| Crystal | Symmetry | Case | Functional | Remark | Result | experimental value |
|---|---|---|---|---|---|---|
| Ti2Hf2CN | Pm, monoclinic | - | PET-OMat-S (machine-learned potential) | - | lowest optical phonon at the zone centre (negative if imaginary) 77.06 cm⁻¹ | - |
| LaBa3 | P4/mmm, tetragonal | - | WC | - | energy of formation 0.11 eV per atom | - |
| In3Al3P5Bi | Cm, monoclinic | - | DFT (PBEsol) | - | lowest optical phonon at the zone centre (negative if imaginary) 30.52 cm⁻¹ | - |
| hexagonal vanadium diboride | - | +1.5% uniaxial strain parallel to [0001] | N12 | - | density of states within about 0.2 eV of the Fermi level 0.436 states/eV per atom; mean Fermi velocity 4.490 10⁵ m/s; energy relative to the unstrained cell 2.619 meV/atom; uniaxial stress, positive in tension 7.502 GPa | - |
| In2Cu3Ni | P-3m1, trigonal | - | mBEEF | - | density of states within about 0.2 eV of the Fermi level 0.300 states/eV per atom | - |
| gallium(II) telluride | Fmm2, orthorhombic | - | vdW-DF-C09 | - | volume 30.4 Å³ per atom | GaTe (C2/m): volume 29.94 Å³/atom (diffraction) |
| CuRu2Nb3 | P4/mmm, tetragonal | - | HSE12 | - | density of states within about 0.2 eV of the Fermi level 0.599 states/eV per atom | - |
| Ta2Ag4AsPO12 | P1, triclinic | - | GW (G0W0 from r²SCAN) | - | theoretical band gap 3.83 eV | - |
| lead(II) sulfide | P21/m, monoclinic | under 1.5 GPa pressure | DFT (PBEsol) | - | volume 27.2 Å³ per atom | PbS (Fm-3m) at ambient pressure: volume 26.06 Å³/atom (250 K, diffraction) |
| Zn4Cd2MgO7 | Cm, monoclinic | - | TASK | - | theoretical band gap 2.03 eV | - |
| InAgAu2 | C2/m, monoclinic | - | DFT (PBEsol) | - | density of states within about 0.2 eV of the Fermi level 0.312 states/eV per atom; mean Fermi velocity 11.25 10⁵ m/s; shear modulus (Hill average) 23.47 GPa; Young's modulus (Hill average) 66.35 GPa; Drude plasma energy (mean over directions) 8.446 eV; resistivity times mean free path, ρλ (mean over directions) 8.762 10⁻¹⁶ Ω m² | - |
| B2NP | P-4m2 | -3% biaxial strain in the (110) plane | RS-DDH | - | theoretical band gap 1.70 eV | - |
| Ti6P | P-31m, trigonal | - | PET-OMAD-S (machine-learned potential) | - | energy of formation -0.24 eV per atom | - |
| InZrSe | P4/nmm, tetragonal | - | r2SCAN meta-GGA | - | resistivity from phonons at 300 K (in the basal plane) 18.09 μΩ cm; resistivity from phonons at 300 K (along c) 262.9 μΩ cm; electron-phonon coupling constant λ 0.453; electrons' mean free path at 300 K 8.135 nm | - |
| Bi2SSe2 | R-3m | - | DFT-LDA | - | energy of formation -0.46 eV per atom | - |
| AlRbSe2 | I4/mcm, tetragonal | - | DFT-LDA | - | theoretical band gap 2.88 eV | - |
| Ir4YCa | F-43m, cubic | biaxially strained by +1% in the (001) plane | PET-OMat-S (machine-learned potential) | - | volume 18.3 Å³ per atom | - |
| Y2InGaSe | Cm | - | r2SCAN meta-GGA | - | density 6.050 g/cm³; mean distance to the nearest neighbour 2.814 Å; mean distance from Ga to its 3 nearest neighbours 2.601 Å; mean distance from In to its 3 nearest neighbours 2.601 Å | - |
| Ag4Nb | I4/m, tetragonal | biaxially strained by -2% in the (001) plane | r2SCAN meta-GGA | - | lattice constant a 6.287 Å; lattice constant c 4.312 Å; density 10.22 g/cm³; mean distance to the nearest neighbour 2.802 Å; shortest distance from Nb to its first shell of neighbours 2.815 Å; longest distance from Nb to its first shell of neighbours 2.926 Å | - |
| Ni3Na2 | C2/m, monoclinic | - | DFT (PBEsol) | - | theoretical band gap 0.00 eV | - |
| Cd2Zn2SeTe3 | Cm | - | DFT (PBEsol) | - | transverse speed of sound in a polycrystal 1.797 km/s; elastic Debye temperature 194.4 K | - |
| AgRbAsCl6 | C2, monoclinic | - | optB88-vdW | - | volume 30.0 Å³ per atom | - |
| V4GaSi | P4/mmm | - | r2SCAN meta-GGA | - | theoretical band gap 0.00 eV | - |
| ordered In1.5Ga0.5BP3 | P3m1, trigonal | - | PET-OMat-S+D3(BJ) (machine-learned potential) | - | energy of formation 0.04 eV per atom | - |
| r-BN | R3m | +2% biaxial strain in the (0001) plane, other dimensions held | HSE06+BSE | - | binding energy of the lowest direct exciton 0.827 eV; energy of the lowest bright exciton 5.015 eV; refractive index at 589 nm with excitons 2.237 | unstrained BN (cubic, F-43m): refractive index 2.12; unstrained BN (hBN, P63/mmc): exciton binding energy 149 meV (single crystal, optical absorption and cathodoluminescence) |
| Zr3S2Se4 | R3 | - | rVV10 | without LO-TO splitting | top optical phonon 289 cm⁻¹ | - |
| InPd2 | Fd-3m, cubic | at the lattice parameters of Ni2In | N12-SX | - | density of states within about 0.2 eV of the Fermi level 0.438 states/eV per atom | - |
| La438 | I4/mmm, tetragonal | - | DFT-LDA | - | density of states within about 0.4 eV of the Fermi level 0.483 states/eV per atom; largest spin moment on one atom 0.032 μB | - |
| SnAg | Cmcm, orthorhombic | - | PET-MAD-S 1.6 (machine-learned potential) | doubtful: it relaxed to a cell whose proportions differ from the given one's by over 8% | volume 21.8 Å³ per atom | - |
| Mo3Si2 | P4/mbm | on the lattice of Nb3Si2 | HSE06 hybrid DFT | - | theoretical band gap 0.00 eV | - |
| Ti5Ir | Cmmm | - | r2SCAN meta-GGA | - | density 7.478 g/cm³; mean distance to the nearest neighbour 2.697 Å; lattice constant a 4.520 Å; lattice constant b 9.363 Å; lattice constant c 4.529 Å; mean distance from the Ti site to its 8 nearest neighbours 2.759 Å | - |
| MoPt2-type Ni2V | - | biaxially strained by +1.6% in the (010) plane | r2SCAN meta-GGA | - | lowest optical phonon at the zone centre (negative if imaginary) 195.0 cm⁻¹ | - |